Calculated properties

DFT (r2SCAN) predicts that La₃AgAl₃Si₂ (P-62m) has a volume per atom of 22.9 Å³ per atom.

DFT (r2SCAN) gives BaAg₈S₅ (P2₁/m) a volume per atom of 20.9 Å³ per atom. Measurements on BaAg8S5 (P21/m) find a volume of 20.58 Å³/atom (diffraction).

DFT (r2SCAN) predicts that Hf₃AuN (Pm-3m) has a volume per atom of 16.9 Å³ per atom.

DFT (r2SCAN) predicts that NiRuRh₂ (I4/mmm) has a volume per atom of 12.9 Å³ per atom.

DFT (r2SCAN) gives Zr₄PtGa (I422) a volume per atom of 20.3 Å³ per atom.

r²SCAN+U gives CoMn₂V₃(PO₄)₆ (P1) a volume per atom of 12.1 Å³ per atom.

DFT (r2SCAN) gives Sr₄Tl₃Pb (I4/mmm) a volume per atom of 34.0 Å³ per atom.

DFT (r2SCAN) predicts that NbCo₂B₂ (Cmc2₁) has a volume per atom of 9.6 Å³ per atom.

DFT (r2SCAN) predicts that Ba₆PtAu₂ (P2₁/c) has a volume per atom of 44.4 Å³ per atom.

DFT (r2SCAN) predicts that V₅Ru₄Rh (P4/mmm) has a volume per atom of 13.5 Å³ per atom.

r²SCAN+rVV10 predicts that Ag₂SnSbSe₄ (I4/mmm) has a volume per atom of 23.1 Å³ per atom.

DFT (r2SCAN) predicts that La₂Co₂PdP₄ (P-4m2) has a volume per atom of 17.4 Å³ per atom.